First-principles data

Task: estimate the PBEsol result for PdAu$_6$Sn (space group I4/mmm).
Answer: ΔH$_f$ -0.12 eV/atom

Q: What does LDA give for ZnHg5S2Te4 (space group P3m1)?
A: The calculated band gap is 0.00 eV.

Q: What does r2SCAN give for FeCoSi (space group P3m1) (biaxially strained by -1% in the (11-20) plane)?
A: The magnetic moment is 1.00 μ_B/atom.

Task: estimate the MS0 result for GeH3Cl (space group Cmc21) (at 2 GPa) (remark: doubtful).
Answer: harmonic mean of the directional hole effective masses 1.217 m_0

Q: What does HSE06@PBE give for HfWO$_5$ (space group Pm) (+2% equibiaxial strain in (001), other strain components zero)?
A: The calculated band gap is 3.21 eV.

Task: estimate the MACE-MPA-0+D3(BJ) (machine-learned potential) result for MgHgCd2Te4 (space group R3m).
Answer: lowest zone-center optical phonon frequency (negative if imaginary) 19.14 cm⁻¹

Q: What does PET-OMat-S (machine-learned potential) give for Sr$_2$RhCoSi$_2$ (space group P-4m2)?
A: The V/N is 24.1 A^3/atom.

Task: estimate the PBEsol+DMFT result for hexagonal MoTe$_2$.
Answer: maximum long-time d-shell magnetic moment in the paramagnetic phase 0.034 μB and largest instantaneous d-electron local moment 1.784 μB

Q: What does RPA@PBEsol give for Ti$_3$Ir (space group Fm-3m) (remark: not the ground state; doubtful: it includes the strain energy of another functional's geometry)?
A: The ΔH$_f$ is -0.51 eV/atom.

Q: What does LDA+U give for CoB$_2$SnO$_6$ (space group R-3)?
A: The magnetic moment is 0.30 μ_B/atom.
Experimentally, it has a saturation moment per atom of 0.213 μB (powder, in a saturating field, 1.8 K, saturation magnetization in fields up to 14 T).

Task: estimate the r2SCAN result for Hf$_3$TiFe$_8$ (space group R3m) (biaxially strained by +1.5% in the (10-10) plane) (remark: doubtful).
Answer: V/N 14.5 A^3/atom

Q: What does HSE06 give for Al2SiSe (space group R-3m)?
A: The ΔH$_f$ is -0.13 eV/atom.

Task: estimate the MACE-MPA-0 (machine-learned potential) result for LaF$_3$ (space group P6$_3$/mmc) (-2% uniaxial strain parallel to [0001]).
Answer: V/N 13.8 A^3/atom
In the lab, unstrained LaF3 (P63/mmc) shows a volume of 13.70 Å³/atom (diffraction).

Q: What does MACE-MPA-0 (machine-learned potential) give for Cr$_3$B$_2$ (space group P4/mbm) (remark: without LO-TO splitting)?
A: The highest Γ-point phonon frequency is 731 cm⁻¹.

Q: What does rVV10 give for C$_8$H$_7$BrO$_2$Ru (space group P-1) (at 6 GPa) (remark: doubtful: the cell isn't fully relaxed)?
A: The V/N is 9.4 A^3/atom.
As measured, C8H7BrO2Ru (P-1) at ambient pressure has a volume of 12.71 Å³/atom (298 K, diffraction).

Task: estimate the r2SCAN result for Ag$_3$Cu$_3$Sn$_2$ (space group R3m).
Answer: mean density of states in a window of roughly ±0.2 eV centred on E$_F$ 0.214 states/eV per atom